With r2SCAN, we obtain for LaCu in P63/mmc (on the lattice of LaIr) an out-of-plane (c-axis) ρλ product of 14.40 10⁻¹⁶ Ω m². With AM05, we obtain for SnMnZn in P4/nmm, no. 129 (keeping the MgMnSn lattice) a magnetic moment per atom of 0.9 μB per atom. In experiments on unstrained TeO2 (P212121), the volume is 15.23 Å³/atom (diffraction). With r2SCAN+rVV10, we obtain for γ-TeO2 in P212121, no. 19 (uniaxial [100] strain of -3.6%) a volume per atom of 15 Å^3/atom. Calculations on Hg5ZnLa2Si2 in Amm2, no. 38 with HSE06 yield a volume per atom of 23 Å^3/atom. Calculations on CuSrO2 in Cmcm, no. 63 (ε_biax = -2% in the (010) plane) with PBEsol yield an E_strain of 5.868 meV/atom and a half-trace of the in-plane stress tensor (compression negative) of -3.359 GPa. With HSE06, we obtain for In3P2As in C222 an enthalpy of formation of -0.3 eV atom⁻¹. Calculations on Hg2SeS in C2/m, no. 12 (keeping the Pb2SeS lattice) with PBEsol yield a lowest zone-center optical phonon frequency (negative if imaginary) of -62.87 cm⁻¹. With PBEsol, we obtain for Ba2AsCl in R-3m, no. 166 (remark: doubtful) an average ε∞ of 6.363 and a mean long-wavelength refractive index of 2.522. Calculations on Ge3S4Te2 in P3m1, no. 156 with LDA yield a lowest zone-center optical phonon frequency (negative if imaginary) of 16.52 cm⁻¹. With HSE06, we obtain for CoGa2S4 in I-4 a magnetic moment per atom of 0.4 μB per atom. Calculations on LiCuAl2O4 in R-3m (2 + 2 superlattice) with rigid-ion Morse (force field) yield a volume per atom of 10 Å^3/atom. With PBEsol, we obtain for MgCsAs in P4/nmm, no. 129 an enthalpy of formation of -0.7 eV atom⁻¹.